Computed values

Crystal & Space group & Case & Method & Result & measured \\
\hline
La₂TiVO₆ & C2/m & - & HSE06 hybrid DFT & computed least direct gap 1.97 eV; density 6.41 g/cm³; energy above competing phases 11 meV/atom & - \\
Y₂ZrN₂S₂ & Pnma & - & r²SCAN+rVV10 & net magnetic moment 0.00 μB/atom & - \\
Tc₂As₃ & P1̄ & - & HSE06 hybrid DFT & volume 16.0 Å³/atom & volume = 16.36 Å³/atom (diffraction) \\
Mn₂GaSi & P4mm & - & r2SCAN meta-GGA & formation energy -0.20 eV/atom & - \\
Ni₄Si₃B & Pm & - & r2SCAN meta-GGA & formation energy -0.32 eV/atom & - \\
CaNb₆Ga & Cmcm & - & r2SCAN meta-GGA & density 6.95 g/cm³; energy above competing phases 49 meV/atom; cohesive energy 5.54 eV/atom; states at Fermi level 1.14 per eV per atom & - \\
Hf₂Ti₃Co₂Pd₁₃ & P4/mmm & - & r2SCAN meta-GGA & bulk modulus 191 GPa & - \\
Fe₄GaS₈ & F4̄3m & (100) surface & r2SCAN meta-GGA & surface energy 0.17 J/m2 & - \\
CuSc₂TeO₆ & Cm & - & r²SCAN+rVV10 & net magnetic moment 0.00 μB/atom & - \\
LiBaSr₂Sc₂GaAs₂O₅ & Cmme & - & r2SCAN meta-GGA & density 4.99 g/cm³; energy above competing phases -10 meV/atom; cohesive energy 5.34 eV/atom & - \\
HfTi₃O₅ & Cc & - & r²SCAN+U & computed band gap 0.86 eV & - \\
Mo₂S₅ & C2/c & - & r²SCAN+rVV10 & net magnetic moment 0.00 μB/atom & - \\
SrCaFeNbO₆ & Cc & - & r2SCAN meta-GGA & density 5.08 g/cm³; energy above competing phases 20 meV/atom; cohesive energy 6.05 eV/atom & - \\
chalcopyrite In₀.₅Al₀.₅As & - & light: sun, lifetime: 1, gap: HSE06, bands: semilocal & HSE06, with r²SCAN's spin-orbit correction & computed band gap in the cell 1.48 eV & - \\
ZnGeSiO₅ & C2/c & - & r²SCAN+rVV10 & volume 10.6 Å³/atom & - \\
Ga2NbO5 & P-1 & - & r2SCAN meta-GGA & formation energy -2.33 eV/atom & - \\
Zr₂W₃B₃ & Cmcm & - & r2SCAN meta-GGA & volume 13.1 Å³/atom & - \\
LiLuScTaO₆ & R3 & - & an optimally tuned hybrid with spin-orbit coupling & computed band gap 6.82 eV & - \\
K₁₅Si₈N₁₂ & P4̄m2 & - & the learned potential PET-MAD, at its own relaxed structure and not DFT's & volume in a learned potential, at its own relaxed structure 33.79 Å³ per atom; formation energy in a learned potential, at its own relaxed structures -0.737 eV per atom; energy above rivals in a learned potential, at its own relaxed structures 45 meV per atom & - \\
Ru₂CuSn & P2₁/m & NSP calculation & r2SCAN meta-GGA & density 10.37 g/cm³; cohesive energy 4.92 eV/atom; states at Fermi level 0.56 per eV per atom & - \\
Li₁₅PdTe₈ & P4₂/mcm & - & r2SCAN meta-GGA & density 3.69 g/cm³; energy above competing phases 59 meV/atom; cohesive energy 3.00 eV/atom; states at Fermi level 0.12 per eV per atom & - \\
Ga₂SiS₅ & C222₁ & - & r²SCAN+rVV10 & density 3.22 g/cm³; energy above competing phases 14 meV/atom; cohesive energy 4.06 eV/atom & - \\
PbO₂ & P4₂/nmc & - & r2SCAN meta-GGA & net magnetic moment 0.00 μB/atom & - \\
Ge₂RuO₆ & Pbcn & - & r2SCAN meta-GGA & formation energy -1.53 eV/atom & - \\
TiMo₂Si & P4₂/mmc & (110) surface & r2SCAN meta-GGA & surface energy 2.94 J/m2 & - \\
Ag₃Ga₂P₃ & Pm & - & r²SCAN+rVV10 & volume 18.8 Å³/atom & - \\
Y₃Rh₂Ge & C2/c & - & r2SCAN meta-GGA & formation energy -0.87 eV/atom & - \\
LaYSi₂ & Cmcm & - & the learned potential PET-MAD, at its own relaxed structure and not DFT's & volume in a learned potential, at its own relaxed structure 23.94 Å³ per atom; formation energy in a learned potential, at its own relaxed structures -0.854 eV per atom; energy above rivals in a learned potential, at its own relaxed structures 10 meV per atom & - \\
Sr2YBiSe5 & Pnma & - & r2SCAN meta-GGA & net magnetic moment 0.00 μB/atom & - \\
Y₃NiBS₇ & P6₃ & - & HSE06, on the structure from r²SCAN & electronic permittivity 6.64 & - \\
CPN3 & R32 & - & r²SCAN+rVV10 & net magnetic moment 0.00 μB/atom & - \\
VCoPd & I4mm & NSP calculation & r2SCAN meta-GGA & computed band gap 0.00 eV & - \\